Computed values

[HSE03] rutile-type MnF2 (remark: not the ground state): calculated band-gap energy = 3.43 eV; vs measured: band gap 9.0 eV (rutile)
[PET-OMat-S (machine-learned potential)] chalcopyrite CuGaSe2 (I-42d, tetragonal): softest optical mode frequency at q = 0 (negative if unstable) = 59.53 1/cm
[r2SCAN] wurtzite BAs (P6_3mc, hexagonal): orientationally averaged effective hole mass (harmonic average) = 0.280 mₑ
[PBE] Ge1 Mg2 N4 Si1 (P2_1, monoclinic) (remark: doubtful: it includes the strain energy of another functional's geometry): E_f = -0.82 eV/atom
[PBEsol] Ge4 Pb3 Sn1 (Pmm2, orthorhombic): density of states within about 0.2 eV of the Fermi energy = 0.138 states/eV per atom
[PBE] Ga18 Ni3 V5 (Cm, monoclinic): volume per atom = 15.9 Å³ per atom
[WC] Al2 Sn1 Zr1 (Pmm2, orthorhombic), -2% uniaxial strain along [100]: density of states within about 0.2 eV of the Fermi energy = 0.403 states/eV per atom, Fermi velocity averaged over the Fermi surface = 4.899 10⁵ m/s
[WC] Al1 N2 Sc1 (P4/mmm, tetragonal), +2% uniaxial strain along [100]: calculated minimum vertical band gap = 0.570 eV
[Buckingham (force field)] rutile TiO2, -1.5% uniaxial strain along [001]: volume per atom = 10.1 Å³ per atom; vs measured: unstrained TiO2 (P42/mnm): volume 10.41 Å³/atom (diffraction)
[MACE-MPA-0 (machine-learned potential)] C1 Hf2 Mo2 N1 (Cmmm, orthorhombic), +3% biaxial strain in the (010) plane, other dimensions held: strain energy Es = 41.51 meV per atom, mean in-plane stress σ∥ (positive = tensile) = 14.62 GPa
[SevenNet-l3i5 (machine-learned potential)] Ge2 Hf1 O8 Zr1 (I-4, tetragonal): compression modulus = 212 GPa
[PBEsol] Cd1 Hg1 Te2 (R3m, rhombohedral), -1% uniaxial strain along [1-100]: a-axis length = 4.576 Å, unit-cell edge length c = 45.10 Å, density ρ = 6.872 g/cc, average distance from each atom to its closest neighbor = 2.812 Å, shortest center-to-vertex distance in the Hg coordination polyhedron = 2.814 Å, d_max from Hg to its first coordination shell = 2.823 Å